DFT results

We ran optB88-vdW on AlCu (Pm-3m) and found that its density of states within about 0.2 eV of the Fermi energy is 0.343 states/eV per atom and its Fermi-surface average of v_F is 9.329 10⁵ m/s.
When AlIn₄P₅ (Imm2) (under 8 GPa) is calculated with GLLB-SC, the computed E_g (direct) is 2.498 eV. Experimentally, Al0.2In0.8P (P63mc) has a band gap of 1.8 eV (nanostructure, 300 K, broad cathodoluminescence peak assigned to the shell).
We ran DFT-LDA on KFeSe2 (C2/c) and found that its computed E_g (direct) is 0.531 eV.
When Ba₂LaNbO₆ (C2/m) is calculated with HSE06@PBE, the computed E_g (direct) is 5.186 eV.
When MoS₄W (P6̄m2) ((0001) plane strained biaxially by +2%) is calculated with rVV10, the computed E_g (direct) is 1.333 eV. Measurements on unstrained Mo0.5W0.5S2 (alloy, P63/mmc) find a smallest direct gap of 1.86 eV (300 K, A exciton transition energy, exciton binding not added).
We ran GGA-PBEsol on BaO₆SrZr₂ (Imm2) (-3% equibiaxial strain in (010), other strain components zero) and found that its electron effective mass is 0.69 m_e.
We ran LDA (VWN) on a two-dimensional (2D) nanosheet of Br₂GeLa₂ (in-plane ε_xx = ε_yy = +0.8%) and found that its computed E_g (direct) is 0.505 eV.
We ran GGA-PBE on CuAu-ordered AlGaN₂ and found that its unit cell dimension a is 3.169 angstrom, its c-axis lattice parameter is 4.466 angstrom, its calculated density is 4.617 g/cm3 and its nearest-neighbor distance averaged over all atoms is 1.924 angstrom.
We ran MACE-MPA-0 (machine-learned potential) on Bi₃SbZn₄ (P6̄m2) and found that its formation energy from the elements is 0.09 eV per atom.
When ScGa4Al3N8 (Pm) (-3% uniaxial strain along [100], other dimensions held) is calculated with mBJ, the electron effective mass is 0.32 m_e.
When LaO₆ScY₂ (R3) (+2% strain applied along the [112̄0] axis) is calculated with HSE, the computed E_g (direct) is 5.883 eV.
When alpha-quartz O₂Si (under 10 GPa) is calculated with PBE+D3(BJ), the electron effective mass is 0.47 m_e. As measured, O2Si (amorphous) has an electron mass of 0.5 m_e (film, tunnelling effective mass, thermally grown thin oxide, Fowler-Nordheim tunnelling).